A sheet of InS (+3.2% uniaxial strain in its plane, at right angles to a shortest lattice vector) was studied in PBEsol, where its energy relative to the unstrained cell equals 5.573 meV/atom and its uniaxial stress, positive in tension equals 1.766 N/m.
SnGeSi [Pmm2] (-1.5% uniaxial strain along [001]) was studied in PBE, where its density of states within about 0.4 eV of the Fermi level equals 0.089 states/eV per atom.
Within PBE, cubic LiC [Fm-3m, #225] is found to have a density of states within about 0.2 eV of the Fermi level of 0.565 states/eV per atom and a mean Fermi velocity of 5.459 10⁵ m/s.
Within GFN1-xTB (tight binding), rock-salt InN [Fm-3m] (+1.5% biaxial strain in the (001) plane, other dimensions held) (remark: without LO-TO splitting) is found to have a highest zone-center phonon of 266 cm-1. Experimentally, InN (F-43m) has a highest zone-centre phonon of 457 cm⁻¹ (film, Raman scattering).
Zr2TaC [P63/mmc] was studied in LDA, where its calculated band gap equals 0.00 eV.
Within PBE, monoclinic Pb<sub>2</sub>Sn<sub>3</sub>C<sub>5</sub> [C2, #5] is found to have a volume of 17.5 Å³/atom.
Within PET-OMAD-S (machine-learned potential), hexagonal BaAu<sub>5</sub> [P6/mmm, #191] (uniaxial strain ε = +3% along [1-100]) is found to have an energy relative to the unstrained cell of 4.141 meV/atom and a uniaxial stress, positive in tension of 1.981 GPa.
Within r2SCAN+rVV10, β-NaFeO2-type lithium indium diselenide (biaxially strained by -1% in the (010) plane) is found to have a volume of 25.8 Å³/atom.